First-principles data

[DFT-PBEsol] In2AlP2As in P3m1: formation energy per atom = -0.3 eV per atom
[MACE-MPA-0 (machine-learned potential)] VReS3Te in P3m1 (remark: doubtful: it includes the strain energy of another functional's geometry): formation energy per atom = -0.4 eV per atom
[MACE-MPA-0 (machine-learned potential)] Ga2Al3P2As3 in R3m: formation energy per atom = -0.5 eV per atom
[PBE+D3] CdZn3S4 in P3m1 (remark: doubtful: it includes the strain energy of another functional's geometry): formation energy per atom = -0.8 eV per atom
[DFT (r2SCAN)] Ga3Al4NAs6 in R3m: formation energy per atom = -0.5 eV per atom
[DFT (LDA)] NaZn2Al2 in I4/mmm: formation energy per atom = 0.1 eV per atom
[DFT-PBEsol] ordered Zr0.5Ti0.5O2 in P2_1 (remark: doubtful: it includes the strain energy of another functional's geometry): formation energy per atom = -3.3 eV per atom [measured: ZrTiO4 (alloy, Pbcn): formation enthalpy = -2024 kJ/mol (298.15 K, oxide-melt solution calorimetry)]
[DFT-PBE] cinnabar-phase HgSe (remark: doubtful: it includes the strain energy of another functional's geometry): formation energy per atom = 0.0 eV per atom [measured: HgSe (F-43m): formation enthalpy = -10.4 kcal/mol (298 K)]